Compound & Symmetry & Functional & Remark & ΔEf [eV per atom] & experiment \\
\hline
Co2FeSi & Fm-3m & SevenNet-l3i5 (machine-learned potential) & - & -0.40 & formation enthalpy -154 kJ/mol (powder, 298 K, high-temperature direct synthesis calorimetry) \\
NbVGa6 & C2/m & DFT-PBE & doubtful: it includes the strain energy of another functional's geometry & -0.19 & - \\